| compound | space group | experiment | theory | result |
|---|---|---|---|---|
| Zr3Sn | Pm-3m | - | r²SCAN | net spin moment 0.0 μ_B/atom |
| sodium copper sulfide (NaCu3S8) | R-3 | - | r²SCAN | net spin moment 0.0 μ_B/atom |
| Li4SrP2 | R-3m | - | HSE06 | formation energy -0.9 eV atom⁻¹ |
| SnTlBr2F | Imm2 | - | HSE06 | calculated band-gap energy 3.6 eV |
| LiGe2N3 | Cmc21 | band gap = 4.16 eV | HSE06 | calculated direct gap Eg^dir 4.43 eV; mass per unit volume 4.88 g/cm3; E_hull (compound itself excluded from the hull) -128 meV atom⁻¹ |
| sodium titanium sulfide (Na2TiS3) | C2/m | - | HSE06 | calculated direct gap Eg^dir 2.25 eV |
| lutetium silver selenide (LuAgSe2) | R-3m | LuAgSe2 (orthorhombic, AgErSe2 type, P212121): density = 7.64 g/cm³ (X-ray density) | HSE06 | calculated direct gap Eg^dir 3.23 eV; mass per unit volume 7.74 g/cm3 |
| lanthanum cobalt hydride (LaCo2H6) | Cmmm | - | r²SCAN | max. atomic moment 1.41 μB; net magnetization 0.00 T; energy change from FM to the most stable non-FM ordering -99 meV per magnetic atom |
| GeWN2S | P3m1 | - | r²SCAN | formation energy -0.5 eV atom⁻¹ |
| ScAlF6 | P312 | - | HSE06 | calculated direct gap Eg^dir 9.27 eV |
| HgZn2Cl6 | C2 | - | r2SCAN+rVV10 | formation energy -1.2 eV atom⁻¹ |
| intermetallic RhIrAl2 | Fm-3m | - | PBEsol | phonon-limited electrical resistivity at room temperature in the lowest-resistivity direction 5.28 μΩ cm; ρ_max/ρ_min over crystal directions 1.00; ρph(77 K) from Ziman's resistivity formula 0.68 μΩ cm; temperature coefficient of resistivity (TCR) due to electron-phonon scattering at room temperature 0.39 % per K; τ_Drude(300 K) 42.0 fs; PBEsol plasma energy 4.70 eV |
| intermetallic LiNi4Sn5 | P-6m2 | - | r²SCAN | V/N 18 Å³/atom |
| ZrRuSi | P-62m | volume = 15.78 Å³/atom (diffraction) | PBEsol | V/N 16 Å³/atom |
| sodium beryllium antimonide (NaBeSb) | P63/mmc | - | r²SCAN | highest zone-centre vibrational wavenumber excluding the longitudinal-optical (LO) shift 528 1/cm; wavenumber of the most intense Raman band 528 1/cm; scattering efficiency S of the strongest band at Raman shifts above 50 cm⁻¹ 2242.2 10⁻⁹ per cm and steradian; Raman efficiency summed over all non-longitudinal modes above 50 cm⁻¹ 2242.2 10⁻⁹ per cm and steradian; contribution of the strongest Raman mode to the total peak area above 50 cm⁻¹ (without longitudinal optical modes) 100 % |
| Na5KH4F2 | C2/m | - | HSE06 | calculated direct gap Eg^dir 5.06 eV |